Calculated properties

When ordered AlAs<sub>0.5</sub>P<sub>0.5</sub> (010) (space group Pmc2<sub>1</sub>, no. 26) (6.8-Å-thick slab) is calculated with r²SCAN, the electron affinity is 3.9 eV. When ordered Sn<sub>0.5</sub>Ge<sub>0.5</sub>O<sub>2</sub> (100) (space group P-42<sub>1</sub>m, no. 113) (4.6-Å-thick slab) is calculated with HSE06@PBE, the electron affinity is 5.4 eV. We ran GGA-PBE on PdF<sub>4</sub> (100) (space group I4<sub>1</sub>md, no. 109) (6.6-Å-thick slab) and found that its electron affinity is 8.6 eV. When an isolated sheet of GeSb<sub>2</sub>Se<sub>4</sub> (space group R3m, no. 160) (1L) is calculated with rev-vdW-DF2 (remark: doubtful), the electron affinity is 5.8 eV. When the (100) surface plane of stishovite (SiO<sub>2</sub>) (10.6-Å-thick slab) is calculated with LDA, the electron affinity is 4.2 eV. Experiment gives SiO2 (amorphous) an electron affinity of 0.9 eV (300 K, approximate). When the (10-10) surface of wurtzite SiGe (space group P63mc) (16.9 Å film, hydrogen-capped) is calculated with GGA-PBEsol, the electron affinity is 3.7 eV. We ran HSE06@PBE on rhombohedral In<sub>2</sub>O<sub>3</sub> (0001) (4.9-Å-thick slab) and found that its electron affinity is 4.3 eV. Measurements on In2O3 (Ia-3) find an electron affinity of 4.5 eV. We ran HSE06@PBE on a sheet of γ-InSe (space group R3m) (2 layers) and found that its electron affinity is 4.4 eV. As measured, InSe (layered, R3m) has an electron affinity of 4.45 eV (few layers).